Simulation summary

Within DFT-r2SCAN, Hf4BN3 (space group Pm-3m) is found to have a volume of 12.1 Å³ per atom.
BaCaDy₄O₈ (space group Pmc2₁, no. 26) was studied in PBE0, where its density equals 7.68 g/cm³ and its energy above competing phases equals 44 meV/atom.
When BBaBiS4 (C2/m) is measured, the band gap is 2.34 eV (experimental value quoted from Geng et al.). Within DFT-HSE06, BBaBiS₄ (space group P-1, no. 2) is found to have a calculated band gap of 2.77 eV.
Within a learned potential, harmonic, on a structure that the potential relaxed and DFT didn't, LaMnSbO6 (space group P312) is found to have a lowest optical phonon at Γ (negative if imaginary) by a learned potential of 133 cm⁻¹, a highest phonon at Γ without the LO shift by a learned potential of 705 cm⁻¹, a lowest phonon among the waves that double the cell (negative if imaginary) by a learned potential of 52 cm⁻¹, a most imaginary phonon (negative, or 0 if there is none) by a learned potential of 0 cm⁻¹, a top of the phonon spectrum by a learned potential of 730 cm⁻¹ and a mean phonon frequency by a learned potential of 388 cm⁻¹.
Within r²SCAN+rVV10, the (001) face of Cs₂TeO₄ (cesium tellurate) (space group Pnma, no. 62) is found to have an ionization potential of 5.82 eV.
Ga₃Ta (space group I4/mmm, no. 139) was studied in vdW-DF-cx, where its net magnetic moment equals 0.00 μB per atom.
RbPrTe4 (space group P4/nbm) was studied in DFT-HSE06, where its lattice thermal conductivity in its best direction at 300 K by the Boltzmann equation in HSE06 equals 1.28 W/(m K).
CrO₁₂P₃TiZn (space group R3c, no. 161) was studied in r²SCAN+U, where its calculated band gap equals 2.47 eV.